Computed values

Task: estimate the r2SCAN+rVV10 result for Ti2GeN (P63/mmc).
Answer: volume per atom 12.7 Å^3/atom

Q: What does HSE06 give for NaCeS2 (R-3m, no. 166)?
A: The volume per atom is 25.0 Å^3/atom.

Q: What does PBEsol give for NiSi2P3 (Imm2, no. 44) (uniaxially strained by +1% along [100])?
A: The volume per atom is 17.1 Å^3/atom.

Q: What does r2SCAN give for trisodium vanadate (I-42m, no. 121)?
A: The volume per atom is 14.7 Å^3/atom.

Q: What does AM05 give for Cs4Au3Ag (Pmm2, no. 25)?
A: The volume per atom is 39.3 Å^3/atom.

Q: What does HSE12s give for BAl3PSb3 (R3m, no. 160)?
A: The volume per atom is 24.8 Å^3/atom.

Q: What does HSE12 give for barium pernitride (I4/mmm, no. 139)?
A: The volume per atom is 18.3 Å^3/atom.
In experiments on BaN2 (C2/c), the volume is 18.39 Å³/atom (295 K, diffraction).

Task: estimate the BEEF-vdW result for Mo6PtAg (Pm-3, no. 200).
Answer: volume per atom 16.0 Å^3/atom

Q: What does r2SCAN give for CsAcSSe (R3m, no. 160)?
A: The volume per atom is 37.2 Å^3/atom.

Q: What does r2SCAN give for TiAl (Fd-3m)?
A: The volume per atom is 16.4 Å^3/atom.

Task: estimate the LDA result for RbZn4P2As (P4/mmm, no. 123).
Answer: volume per atom 20.0 Å^3/atom

Task: estimate the r2SCAN0 result for rutile stannic oxide.
Answer: volume per atom 11.8 Å^3/atom
When SnO2 (P42/mnm) is measured, the volume is 11.92 Å³/atom (diffraction).

Task: estimate the PBEsol result for Sc3In3AlN7 (R3m, no. 160).
Answer: volume per atom 11.3 Å^3/atom

Q: What does PBEsol give for calcite calcium carbonate (R-3c, no. 167) (+1.5% biaxial strain parallel to (10-10))?
A: The volume per atom is 12.4 Å^3/atom.
Measurements on unstrained CaCO3 (R-3c) find a volume of 12.26 Å³/atom (diffraction).

Q: What does PET-MAD-S 1.6 (machine-learned potential) give for BiGaF6 (R-3, no. 148)?
A: The volume per atom is 14.4 Å^3/atom.

Q: What does PBEsol give for gallium(III) nitride (Cmc2_1, no. 36)?
A: The volume per atom is 11.4 Å^3/atom.
When GaN (P63mc) is measured, the volume is 11.52 Å³/atom (diffraction).

Q: What does vdW-DF-cx give for MgZnS2 (I-42d, no. 122)?
A: The volume per atom is 21.6 Å^3/atom.

Q: What does HSE06 give for ZrTi5O2 (Imm2, no. 44) (remark: doubtful: the cells may differ in a second way, such as a distortion that only some of them made, so their differences needn't come from the stated change)?
A: The volume per atom is 14.1 Å^3/atom.

Q: What does r2SCAN give for HgBe3S2Se2 (Pmm2, no. 25) (+0.8% biaxial strain parallel to (001))?
A: The volume per atom is 18.5 Å^3/atom.

Q: What does HSE03 give for PtPbAsO6 (P312, no. 149)?
A: The volume per atom is 12.3 Å^3/atom.

Q: What does rVV10 give for Ti2Pt2S3Se5 (Pm) (+2.25% uniaxial strain along [001])?
A: The volume per atom is 21.8 Å^3/atom.

Task: estimate the PBEsol result for Nd2AuZnSi2 (P-6m2, no. 187) (pressurized to 6 GPa).
Answer: volume per atom 19.6 Å^3/atom

Q: What does PBEsol give for AlN (P42/mnm) (+1% biaxial strain in the (110) plane)?
A: The volume per atom is 11.0 Å^3/atom.
Experiment gives unstrained AlN (P63mc) a volume of 10.43 Å³/atom (diffraction).

Task: estimate the PBEsol result for WMoN (Imma).
Answer: volume per atom 11.9 Å^3/atom

Task: estimate the r2SCAN result for AgLiSn2Br6 (R3, no. 146).
Answer: volume per atom 31.7 Å^3/atom

Task: estimate the r2SCAN result for In4Al2N3Sb3 (P3m1, no. 156).
Answer: volume per atom 22.5 Å^3/atom

Q: What does LDA give for Li3PO4 (P-43m)?
A: The volume per atom is 14.6 Å^3/atom.
When Li3PO4 (Pnma) is measured, the volume is 9.89 Å³/atom (diffraction).

Task: estimate the r2SCAN result for ZnMg2 (I4/mcm).
Answer: volume per atom 19.4 Å^3/atom

Task: estimate the r2SCAN+rVV10 result for RbLi2InBr5Cl (P1, no. 1).
Answer: volume per atom 31.0 Å^3/atom

Task: estimate the HSE06 result for VHfTaC3 (Imm2, no. 44).
Answer: volume per atom 10.8 Å^3/atom

Q: What does HSE06 give for Sr3CuAg2As3 (R32, no. 155) (-1% biaxial strain parallel to (10-10))?
A: The volume per atom is 24.2 Å^3/atom.

Task: estimate the r2SCAN result for Sc6Ir3CuAg2 (Immm, no. 71).
Answer: volume per atom 17.5 Å^3/atom